Calculated properties

Within MACE-MPA-0 (machine-learned potential), tetragonal VFeCoGa in P4₂22 is found to have a transverse wave speed c_T in a polycrystalline solid of 3.236 km/s and an elastic Debye temperature θ_D of 472.6 K.

Within PBEsol, MnAgGa2Te4 in I-42m is found to have a transverse wave speed c_T in a polycrystalline solid of 1.388 km/s and an elastic Debye temperature θ_D of 150.3 K.

TiNi4 in R-3m was studied in PBEsol, where its transverse wave speed c_T in a polycrystalline solid equals 2.861 km/s and its elastic Debye temperature θ_D equals 426.1 K.

tetragonal Ni₉ZnSb₂ in I4/mmm (ordering with I4/mmm symmetry, 67% of pairs unlike) was studied in PET-OMat-S (machine-learned potential), where its transverse wave speed c_T in a polycrystalline solid equals 2.786 km/s and its elastic Debye temperature θ_D equals 401.3 K.

TlKS in Pnma was studied in r2SCAN, where its transverse wave speed c_T in a polycrystalline solid equals 1.223 km/s and its elastic Debye temperature θ_D equals 130.2 K.

ZnFe2O4 in Imma was studied in HSE06, where its transverse wave speed c_T in a polycrystalline solid equals 3.706 km/s and its elastic Debye temperature θ_D equals 563.3 K. Experimentally, ZnFe2O4 (Fd-3m) has a transverse speed of sound of 3.425 km/s (single crystal, Hill average of ultrasonic elastic constants of Watanabe et al.) and a Debye temperature of 518.8 K (single crystal, from elastic constants, from ultrasonic elastic constants of Watanabe et al.).

tetragonal Co₃Ni₂ in P4/mmm was studied in r2SCAN, where its transverse wave speed c_T in a polycrystalline solid equals 3.170 km/s and its elastic Debye temperature θ_D equals 479.5 K.

Within PBEsol, orthorhombic CsTlCu₂Br₄ in I222 is found to have a transverse wave speed c_T in a polycrystalline solid of 0.734 km/s and an elastic Debye temperature θ_D of 76.56 K.

rhombohedral Fe₃CoSi₄ in R3 was studied in PBEsol, where its transverse wave speed c_T in a polycrystalline solid equals 4.470 km/s and its elastic Debye temperature θ_D equals 671.5 K.

tetragonal Zr₆VCrMn₈ in I4/mmm was studied in PBEsol (remark: doubtful), where its transverse wave speed c_T in a polycrystalline solid equals 2.659 km/s and its elastic Debye temperature θ_D equals 365.1 K.

Within PBEsol, Rb2LaBiSe4 in P2/m (at 1 GPa) is found to have a transverse wave speed c_T in a polycrystalline solid of 1.931 km/s and an elastic Debye temperature θ_D of 203.1 K.

monoclinic Cr₃FeCo₄ in P2/m was studied in MEAM (force field), where its transverse wave speed c_T in a polycrystalline solid equals 2.359 km/s and its elastic Debye temperature θ_D equals 353.2 K.